According to r2SCAN meta-GGA, the (001) surface of Ca4Zn3Si (Pmm2) has an adsorption energy of whole N2 in r2SCAN of -0.67 eV.

In experiments on V2O5 (orthorhombic, Pmmn), the density is 3.35 g/cm³. According to r2SCAN+D4, beta-V2O5 (P21/m) has a density of 3.82 g/cm³ and an energy above competing phases of 24 meV/atom.

At the r2SCAN meta-GGA level, the orthorhombic Zn$_{2}$BaO$_{3}$(0 1 1) surface (Immm, orthorhombic) (remark: on (011), O next to Ba and Zn, H to O) shows an energy of H2O's fragments side by side in the try's functional of -1.33 eV.

At the r2SCAN meta-GGA level, the monoclinic Pb$_{5}$Co$_{3}$Ge(0 1 0) surface (C2/m, monoclinic) shows a surface energy of 0.64 J/m2.

According to r2SCAN meta-GGA, monoclinic Ge$_{2}$AsTe$_{6}$ (C2/c, monoclinic) has a volume of 29.4 Å³/atom.

According to r2SCAN+rVV10, Li2GeVO5 (P4/nmm) has a density of 3.83 g/cm³, an energy above competing phases of 18 meV/atom and a cohesive energy of 5.29 eV/atom.

At the r2SCAN meta-GGA level, monoclinic Ga$_{3}$NiZr$_{3}$ (C2/m, monoclinic) shows a formation energy of -0.67 eV/atom.

Measurements on Sn2S3 (Pnma) find a band gap of 1.14 eV (powder, optical measurement) and a density of 4.806 g/cm³ (ottemannite, calculated from X-ray cell). According to HSE06+D3, ottemannite Sn$_{2}$S$_{3}$ has a theoretical least direct gap of 1.10 eV, a theoretical band gap with spin-orbit coupling of 1.05 eV, a density of 4.97 g/cm³ and an energy above competing phases of 2 meV/atom.